Calculated properties

Ag4AlGa3Se8 [C2] / SevenNet-l3i5 (machine-learned potential) / cell volume per atom: 25.7 Å^3/atom
CrFe2Ru [P4mm] / PET-OMat-S (machine-learned potential) (remark: not the ground state; without LO-TO splitting) / highest optical phonon frequency at Γ: 272 1/cm
Au5InF8 [C2/m] / hybrid DFT (HSE06) / computed direct band gap: 2.083 eV
FeCo3 [Pmmn], pressure: 7.5 GPa / BEEF-vdW / magnetic moment: 1.01 μB per atom
SrAg6Sn2 [P4/mmm] / SCAN+rVV10 / electronic DOS in a window of about ±0.2 eV centered on the Fermi energy: 0.277 states/eV per atom
Sr3Sb2O8 [R-3m], under biaxial strain of -1% in the (0001) plane / GLLB-SC / computed VBM–CBM gap: 5.54 eV
La2ScO2 [I4/mmm] / hybrid DFT (HSE06) / computed VBM–CBM gap: 0.00 eV
NaYSSe [R3m] / DD-r2SCANH / strong-absorption onset (α = 10 μm⁻¹): 4.398 eV / reflectivity at 589 nm: 15.26 % / refractive index n (λ = 589 nm): 2.282 / 589 nm extinction coefficient: 0.000 / refractive index n (λ = 193 nm): 2.634 / 193 nm extinction coefficient: 0.916
Eu2H3Br [P-3m1] / EV93 / magnetic moment: 2.33 μB per atom
Ni5PbGe [P4/mmm], same cell size and shape as Pt5PbGe / HSEsol / bulk modulus K: 30 GPa
BaTeH6 [C2] / AM05 / directionally averaged hole effective mass (harmonic mean): 0.986 m_0
Hf3Fe [P4/mmm] / DFT (r2SCAN) / cell volume per atom: 18.9 Å^3/atom
BaCa2Ag3O6 [C2/m] / DFT (r2SCAN) / mean Ca-site bond distance (CN = 8): 2.636 Å
monochlorogermane [Cmc2_1], under biaxial strain of +2% in the (001) plane / Hartree-Fock / computed direct band gap: 13.54 eV
RhIn3 [P4_2/mnm], pressure: 8 GPa / DFT (PBEsol) / computed VBM–CBM gap: 0.00 eV
Ni5LiP [P4/mmm], +1.5% uniaxial strain parallel to [110] / DFT (PBEsol) / cell volume per atom: 11.0 Å^3/atom
α-elemental boron [R-3m] / DFT (PBEsol) / cell volume per atom: 7.2 Å^3/atom [experimental value: volume = 7.32 Å³/atom (diffraction)]
TiVB6 [Cm] / DFT (r2SCAN) / ΔE_f: -0.55 eV/atom
Mg2Hg2SSe3 [P3m1] / DFT (PBEsol) / bulk modulus K: 51 GPa
Ti2ZrCo3 [P4/mmm] / HSEsol / electronic DOS in a window of about ±0.2 eV centered on the Fermi energy: 0.574 states/eV per atom
TiBi2ScO6 [R3] / DFT (r2SCAN) / bulk modulus K: 123 GPa
Y4SiPTeSe [Imma], ordered C2/m structure with 100% unlike-atom pairs / SevenNet-0 (machine-learned potential) / bulk modulus K: 67 GPa
SnGeSi6 [I-4], -1.2% biaxial strain in the (100) plane / DFT (PBEsol) / cell volume per atom: 21.6 Å^3/atom
SrCdW2O8 [I-4] / GAM / average electron effective mass: 0.94 m_0
SrCaMo2O8 [I-4] / DFT-LDA (remark: doubtful: it includes the strain energy of another functional's geometry) / ΔE_f: -2.88 eV/atom
C14H14Cl2N2O4Pt [C2/c], pressure: 1.5 GPa / DFT-LDA / computed VBM–CBM gap: 1.93 eV
SrCo2SiGe [I4mm], same cell size and shape as SrRh2SiGe / DFT (PBEsol) / electronic DOS in a window of about ±0.2 eV centered on the Fermi energy: 0.665 states/eV per atom / spin polarization ratio near the Fermi energy: 29.82 % / largest on-site spin moment: 0.320 μB
In3GaAs2Sb2 [Amm2] / PET-OMat-S (machine-learned potential) / bulk modulus K: 45 GPa
PdCuGa2 [P4/mmm] / hybrid DFT (HSE06) / ΔE_f: -0.42 eV/atom
Ti9O17 [P-1], +1% biaxial strain in the (010) plane / DFT (r2SCAN) / longest O bond length in the first coordination shell: 2.182 Å / lattice strain Δd/d_0 of the (010) planes: -0.725 %
ZnPtF6 [R-3] / DFT (PBEsol) / elastic-constant Debye temperature T_D: 282.7 K
Cd5Hg3Se6Te2 [R3m] / DFT (r2SCAN) / cell volume per atom: 30.6 Å^3/atom